We ran r2SCAN on cubic spinel trigermanium tetranitride (under 2.5 GPa) and found that its lowest optical phonon at the zone centre (negative if imaginary) is 157.0 cm⁻¹, its mean electronic relative permittivity is 6.239, its long-wavelength refractive index (mean over directions) is 2.498 and its birefringence (extraordinary less ordinary index) is 0.000. In the lab, Ge3N4 (Fd-3m) at ambient pressure shows a refractive index of 2.4 (Brillouin scattering combined with laser ultrasonics).